Computed values

chalcopyrite AlAgS2 in I-42d, tetragonal, Cu atom occupying an Ag lattice site, substituted fraction x = 1/8 | MACE-MPA-0 (machine-learned potential) | substitution energy E_sub: 0.0 eV
BiSbSeTe2 in P21/m, sheet, 2 layers | DFT-HSE06 | IP: 5.1 eV
SnZrS2Se2 in P2/m, monoclinic | rVV10 | calculated band gap: 0.0 eV
gallium aluminum nitride GaAl2N3 in Cm, monoclinic, neutral vacant Al site (site 4 of 4), 36-atom simulation cell, with respect to the elemental phases | DFT-r2SCAN | E_f: 9.5 eV
r-BN in R3m, sheet, 3 layers | rev-vdW-DF2 (remark: doubtful) | IP: 6.0 eV
Pb2SSe in P4mm, tetragonal, (110) surface plane, 18.4 Å slab | DFT-PBEsol | calculated band gap: 0.7 eV [measured: bulk PbS0.5Se0.5 (alloy, Fm-3m): band gap 0.33 eV (300 K)]
PbSnSi4Ge6 in Cm, monoclinic | PET-OMat-S (machine-learned potential) | G_Hill: 37.42 GPa | isotropic Young's modulus in the Voigt–Reuss–Hill (VRH) scheme: 92.52 GPa | max. Γ phonon freq. (computed cell): 379.5 1/cm | alloy formation enthalpy from the Imm2 parent compounds SnSi2Ge3 and PbSi2Ge3: 1.270 meV atom⁻¹
Ga3InSb2As2 in Amm2, orthorhombic | PBE+D3(BJ) | average volume per atom: 28 Å3/atom
thallium titanium fluoride Tl2TiF6 in P-3m1, trigonal | DFT-PBEsol | direction-averaged optical dielectric constant: 3.305 | n∞ (orientational average): 1.818 | ne − no: -0.058
Hf4Se7Te in Pm, monoclinic | PBE+D3(BJ) | cell length a: 6.471 angstrom | b-axis length: 3.727 angstrom | lattice parameter c: 12.38 angstrom
GeSi4C4Sn in Cm, monoclinic, neutral Ge on the C site (site 3 of 4), periodic cell with 30 atoms | DFT-PBEsol | DOS within ~0.4 eV of EF: 0.160 states/eV per atom
Ga4As3Sb in Pmm2 | DFT-r2SCAN | calculated band gap: 0.5 eV [measured: GaAs0.75Sb0.25 (alloy, F-43m): band gap 1.08 eV (film, 300 K, photoemission)]
AlIn2Sb2As in P3m1, trigonal, (11-20) surface plane, 8.9 Å slab | MACE-MPA-0 (machine-learned potential) | surface formation energy: 0.4 J m⁻²
InAlO3 in R3m, (11-20) surface, 11.4 Å film | DFT-PBEsol | CBM depth below vacuum: 4.8 eV
α-cristobalite SiO2 in P41212, tetragonal, neutral vacant Si site, periodic cell with 24 atoms | DFT-PBEsol | average nearest-neighbor outward relaxation at the defect site: -0.212 angstrom | largest displacement of a host atom: 0.575 angstrom
ferrite (Fe) | DFT-PBEsol | DOS within ~0.4 eV of EF: 0.939 states/eV per atom | DOS spin polarization near EF: 34.38 % | largest atomic spin magnetic moment: 2.186 μ_B [measured: ordered moment 2.175 μB (α, for Fe, 300 K, spin moment)]